Simulation summary

Calculations on NaY2S3 (P6_3/mmc, No. 194) with r2SCAN yield a magnetic moment of 0.00 μB/atom.
Calculations on BaSr2Be2O3Te2 (R32, No. 155) with the study of doping limits (r²SCAN, against HSE06's band edges) yield a p-type doping limit above the VBM of -0.15 eV and an E_C − E_F at the n-type doping limit of -0.93 eV.
Calculations on Ag2ZnSnTe4 (I-42m, No. 121) (face: (0 0 1)) with a learned potential, on slabs that it relaxed and DFT didn't yield an area-weighted surface energy of the Wulff shape (MLIP-relaxed slabs, no DFT relaxation) of 0.42 J/m^2, an area fraction of the dominant facet family in the Wulff shape (MLIP-relaxed slabs, no DFT relaxation) of 26 %, a flatness of the Wulff polyhedron based on surface slabs relaxed only with a machine-learned force field of 1.22, an equilibrium morphology elongation (slabs optimised with an ML potential, not with DFT) of 1, a Wulff shape sphericity (MLIP-relaxed slabs, no DFT relaxation) of 0.95 and a Wulff area fraction of {001} from slabs relaxed with a machine-learned potential and not with DFT of 22 %.
With r2SCAN, we obtain for WCo3Ni2 (P-62m) a theoretical density of 11.61 g/cc, a decomposition energy ΔE_d (compound minus competing phases) of 67 meV/atom, a cohesive energy E_c of 5.21 eV atom⁻¹ and an electronic density of states at the Fermi level N(E_F) of 0.41 per eV per atom.
Calculations on Co2SiN3 (Cmc2_1, No. 36) with r2SCAN yield a shear modulus of 66 GPa and an elastic modulus (E) of 178 GPa.
In the lab, H2Si2O3 (R-3) shows a volume of 12.79 Å³/atom (100 K, diffraction). Calculations on H2Si2O3 (R-3, No. 148) with r²SCAN+D4 yield a cell volume per atom of 12.2 A^3/atom.
With r2SCAN, we obtain for the neutral Mg vacancy in Mg2PdTe2 (I-42d, No. 122) a change in net spin moment caused by a single vacancy of 0.00 Bohr magnetons.
With r²SCANh, we obtain for Sr3Pr4O9 (P-3m1) (remark: 4f moments left out) a magnetic moment of 0.00 μB/atom.
With an optimally tuned hybrid with spin-orbit coupling, we obtain for BOI (Pnma) a computed band gap of 5.53 eV.
Calculations on Li2Ni2(SO4)3 (C2/c, No. 15) with r²SCAN+U yield a shear modulus of 38 GPa and an elastic modulus (E) of 98 GPa.
Experiment gives Na2C2O4 (P21/c) a formation enthalpy of -1318 kJ/mol, or -1.7075 eV/atom (298 K). With r²SCAN+rVV10, we obtain for Na2C2O4 (P21/c) a formation enthalpy of -1.68 eV atom⁻¹.
Calculations on HfGeO4 (P2_1/c, No. 14) with G0W0 with spin-orbit coupling yield a computed band gap of 5.85 eV.
Calculations on the (30-31) face of CaAl3 (P6_3/mmc, No. 194) with r2SCAN yield a surface energy of 0.93 J/m^2.
Calculations on Pd3Au7 (C2/m, No. 12) with r2SCAN yield a bulk elastic modulus of 164 GPa.
With r²SCAN+rVV10, we obtain for a neutral Se vacancy in ThMo6Se8 (R-3) a change in net spin moment caused by a single vacancy of 0.00 Bohr magnetons.
Calculations on Al4C2SeS (I-4, No. 82) with r2SCAN yield a magnetic moment of 0.00 μB/atom.